Calculated properties

## NbO2 in C2/m, +2.4% biaxial strain in the (100) plane
WC results
mean atomic volume: 13 Å³ per atom
lab value: unstrained NbO2 (I41/a): volume = 11.69 Å³/atom (diffraction)

## tetragonal Sr2HfSnO6 in P4/mmm, no. 123, initial structure: P4mm
MACE-MPA-0 (machine-learned potential) results
mean atomic volume: 14 Å³ per atom

## orthorhombic ordered W0.25Mo0.75Te2 in Pmm2, no. 25, -1% (010) biaxial strain
rev-vdW-DF2 results
mean atomic volume: 25 Å³ per atom

## triclinic TlInV2O8 in P-1, no. 2
PBE+U results
mean atomic volume: 15 Å³ per atom

## monoclinic Ir2PtPdSi4 in Pm, no. 6, -1.6% (001) biaxial strain
PET-MAD-S 1.6 (machine-learned potential) results
mean atomic volume: 14 Å³ per atom

## Rb2ScAgCl6 in P4/mmm
SevenNet-l3i5 (machine-learned potential) results
mean atomic volume: 29 Å³ per atom

## tetragonal W2B in I4/mcm, no. 140
LDA results
mean atomic volume: 12 Å³ per atom
lab value: volume = 12.26 Å³/atom (diffraction)

## monoclinic Pb3Nb2O8 in C2, no. 5
r2SCAN results
mean atomic volume: 16 Å³ per atom

## berthierite (FeSb2S4) in Pnma, at 8 GPa
PET-OMAD-S (machine-learned potential) results
mean atomic volume: 17 Å³ per atom
lab value: FeSb2S4 (Pnma) at ambient pressure: volume = 21.65 Å³/atom (diffraction)

## KLi2BN2 in I4/mmm
PBE results
mean atomic volume: 12 Å³ per atom

## rhombohedral AlVGe2 in R3m, no. 160
PET-MAD-S 1.6 (machine-learned potential) results
mean atomic volume: 19 Å³ per atom

## tetragonal NaLaZr2O6 in P4/mmm, no. 123, external pressure of 16 GPa
r2SCAN results
mean atomic volume: 13 Å³ per atom

## tetragonal PtCoNiSi6 in I4mm, no. 107, external pressure of 6 GPa
PBEsol results
mean atomic volume: 13 Å³ per atom

## orthorhombic ordered Zr0.75Hf0.25O2 in Amm2, no. 38
MACE-MPA-0+D3(BJ) (machine-learned potential) results
mean atomic volume: 11 Å³ per atom

## orthorhombic ordered Sn0.5Ge0.5S in Cmc2_1, no. 36
vdW-DF-cx results
mean atomic volume: 23 Å³ per atom

## trigonal Cs2PtC2 in P-3m1, no. 164, +3% axial strain in the [0001] direction
PET-OMat-S (machine-learned potential) results
mean atomic volume: 31 Å³ per atom
lab value: unstrained Cs2PtC2 (P-3m1): volume = 28.71 Å³/atom (diffraction)